First-principles data

- platinum tantalum fluoride PtTaF6 (Fm-3m): MACE-MPA-0 (machine-learned potential) mean atomic volume 21.3 A^3/atom
- Heusler TiCo2Al: HSE06 hybrid DFT (remark: doubtful) mean atomic volume 12.4 A^3/atom
- Pd5NiGe4 (Pm), +1.5% uniaxial strain along [100]: DFT (PBEsol) mean atomic volume 15.2 A^3/atom
- monoclinic barium bismuthate (C2/m): BLYP mean atomic volume 18.2 A^3/atom; vs lab value: volume 16.51 Å³/atom (diffraction)
- carbon diselenide (P42/mnm), at 3 GPa: HSE06+D3 mean atomic volume 24.8 A^3/atom
- lithium tungsten fluoride Li2WF6 (P-31m), P-31m order with 33% unlike pairs: r2SCAN meta-GGA mean atomic volume 10.7 A^3/atom
- MgYAu2 intermetallic (P63/mmc): DFT (PBEsol) mean atomic volume 20.6 A^3/atom
- C4H5ClN2O4 (P21/c): r2SCAN+D3(BJ) mean atomic volume 9.9 A^3/atom; vs lab value: volume 10.63 Å³/atom (294 K, diffraction)